Calculated properties

We ran DFT-PBE on PbCaFeBiO6 in F-43m (remark: doubtful) and found that its density of states within about 0.2 eV of the Fermi level is 0.190 states/eV per atom and its spin polarisation near the Fermi level is -79.47 %. When CeO2 in I4_1/amd is calculated with DFT (LDA), the energy relative to the fluorite structure is 259.2 meV/atom. We ran DFT-PBEsol on a two-dimensional crystal of HfSeTe (remark: without LO-TO splitting) and found that its highest zone-center phonon frequency is 212 cm-1. Experimentally, ScGa3 (Pm-3m) has a volume of 17.17 Å³/atom (diffraction). We ran DFT-PBE on L12 ScGa3 and found that its volume is 17.5 Å³/atom. When SrPtAs in P6_3/mmc (-1.2% uniaxial strain along [1-100]) is calculated with PET-OMat-S (machine-learned potential), the volume is 24.1 Å³/atom. We ran HSE06@PBE on alpha-AlAsO4 and found that its calculated band gap is 5.69 eV. We ran DFT-PBEsol on HgB2TiO6 in R-3 (+1.5% biaxial strain in the (0001) plane, other dimensions held) and found that its calculated band gap is 2.14 eV. We ran DFT-PBE on nickelskutterudite (NiAs3) in Im-3 (remark: without LO-TO splitting) and found that its highest zone-center phonon frequency is 257 cm-1. When a two-dimensional crystal of Sr2CuO2I2 (-1% biaxial strain in its plane) is calculated with PBE+D3(BJ) (remark: doubtful), the density of states within about 0.2 eV of the Fermi level is 0.127 states/eV per atom. When MgCdZn4O6 in P3m1 is calculated with DFT-PBEsol, the lattice constant a is 3.287 Å, the lattice constant c is 16.06 Å, the density is 5.463 g/cm³, the mean distance to the nearest neighbour is 1.985 Å, the shortest distance from O to its first shell of neighbours is 1.950 Å and the longest distance from O to its first shell of neighbours is 2.214 Å. We ran PET-MAD-S 1.6 (machine-learned potential) on CdPbZr2S6 in Pmm2 (remark: without LO-TO splitting) and found that its highest zone-center phonon frequency is 396 cm-1. When ordered Cd0.5Zn0.5F2 in Cmmm (-3% uniaxial strain along [100]) is calculated with GW (G₀W₀@PBE), the calculated band gap is 6.01 eV. We ran DFT-PBE on ordered In0.5Al0.5N in P3m1 and found that its hole mass (harmonic mean over directions) is 0.493 m_e. Experimentally, AlAs (F-43m) has a volume of 22.67 Å³/atom (diffraction). When wurtzite AlAs is calculated with MACE-MPA-0+D3(BJ) (machine-learned potential), the volume is 22.9 Å³/atom. When ScYAl2O6 in R32 (at 4.5 GPa) is calculated with DFT-r2SCAN, the calculated smallest direct gap is 4.660 eV. We ran EAM (force field) on Co3Pd5Ni2 in P3m1 (at 7.5 GPa) and found that its volume is 12.6 Å³/atom. We ran DFT-PBE on CsLaTi2O6 in P4/mmm and found that its volume is 12.9 Å³/atom. When SnTe in R-3m (on the lattice of GeTe) is calculated with DFT-PBEsol, the mean distance to the nearest neighbour is 2.970 Å and the mean distance from the Sn site to its 6 nearest neighbours is 2.970 Å. When TiCu (amorphous) is measured, the density is 6.25 g/cm³. We ran DFT-PBEsol on TiCu in R-3m and found that its density is 6.694 g/cm³, its mean distance to the nearest neighbour is 2.657 Å, its lattice constant a is 2.657 Å, its lattice constant c is 13.56 Å and its mean distance from the Cu site to its 12 nearest neighbours is 2.694 Å. When Sr2ZrCAs4 in C2/m is calculated with PET-MAD-S 1.6 (machine-learned potential), the bulk modulus is 57 GPa. In experiments on AlTaO4 (C2/m), the volume is 11.73 Å³/atom (diffraction). When AlTaO4 in P-4m2 is calculated with optB88-vdW, the volume is 9.9 Å³/atom. We ran rev-vdW-DF2 on ordered HgCl0.5I0.5 in I4mm (+3% uniaxial strain along [110]) and found that its energy relative to the unstrained cell is 2.138 meV/atom and its uniaxial stress, positive in tension is 0.748 GPa. We ran DFT-PBEsol on Pb2Si3C3Sn2 in R3m (at 16 GPa) and found that its volume is 16.0 Å³/atom. We ran GFN1-xTB (tight binding) on SnSi5C3Ge3 in P3m1 and found that its density of states within about 0.4 eV of the Fermi level is 0.105 states/eV per atom.